[G0W0 with spin-orbit coupling] BiCdO2I (space group Cmcm, #63): calculated band gap = 2.68 eV; vs measured: BiCdO2I (alloy, I4/mmm): band gap 2.52 eV (nanostructure, optical absorption edge)
[r2SCAN] YNiP (space group P63/mmc, #194): bulk modulus K = 133 GPa
[r²SCAN+rVV10] NaMg3AlS5 (space group P1, #1): mean atomic volume = 17.7 Å³ per atom
[r2SCAN] SrB2O3F2 (space group P31m, #157): net spin moment = 0.00 μB/atom